First-principles data

Crystal	Symmetry	Case	experiment	Theory	Remark	Result
SrAu2	P6/mmm	-	-	PBE	-	net magnetic moment μ 0.00 Bohr magnetons per atom
YPdIn	P-62m	-	-	the RPA on formation and cohesion (on PBEsol's orbitals)	from fcc In	compound formation energy from RPA total energies -0.89 eV/atom
CsAsS2	P21/c	-	-	r2SCAN	-	D_calc 3.16 g cm⁻³; formation energy ΔEcp relative to the most competing phases 27 meV/atom; crystal binding energy relative to isolated atoms 3.14 eV/atom
MnUF6	R-3	-	-	r2SCAN	-	ΔEf -3.56 eV/atom
SrRu2Si2	I4/mmm	without spin polarization	-	PBE	-	D_calc 6.22 g cm⁻³; crystal binding energy relative to isolated atoms 5.51 eV/atom; electronic DOS g(EF) 0.39 per eV per atom
Fe2BeSi	P4/nmm	-	-	r2SCAN	-	net magnetic moment μ 0.46 Bohr magnetons per atom
EuPb	P4/mmm	-	-	r2SCAN+rVV10	-	highest magnetic moment on any atom 6.96 μB; magnetic polarization J 0.00 T; magnitude of the spin polarization at the Fermi level 0.0 %; energy gain of the FM state over the most stable alternative spin configuration -41 meV per magnetic atom
KCoCl3	Pnma	-	-	r2SCAN+U	-	net magnetic moment μ 0.00 Bohr magnetons per atom
Hf2VAl3	P63/mmc	without spin polarization	-	r2SCAN	-	ΔEf -0.39 eV/atom
CsNa2Au3Sb2	R-3m	-	-	HSE06	-	calculated band gap 0.78 eV
CuS	C2/c	-	-	PBE	-	net magnetic moment μ 0.00 Bohr magnetons per atom
herzenbergite (tin monosulfide)	-	-	band gap 1.05 eV (alpha-SnS, orthorhombic Pnma)	DD-RSH-CAM with spin-orbit coupling	-	calculated band gap 1.31 eV